formula & symmetry & case & method & average volume per atom [Å³ per atom] & lab value \\
\hline
MgMnZnN$_3$ & No. 9 & (100) in-plane biaxial strain of +2.4% & PET-OMat-S (machine-learned potential) & 12 & - \\
In5S5Cl & P21/m & +2.25% biaxial strain in the (001) plane & PET-MAD-S 1.6 (machine-learned potential) & 25 & unstrained In5S5Cl (P21/m): volume = 23.65 Å³/atom (diffraction) \\
Zr$_4$CN$_3$ & No. 65 & (001) in-plane biaxial strain of +1.5% & PBE & 13 & - \\
YFe$_2$ & No. 194 & NM calculation & r²SCAN & 15 & - \\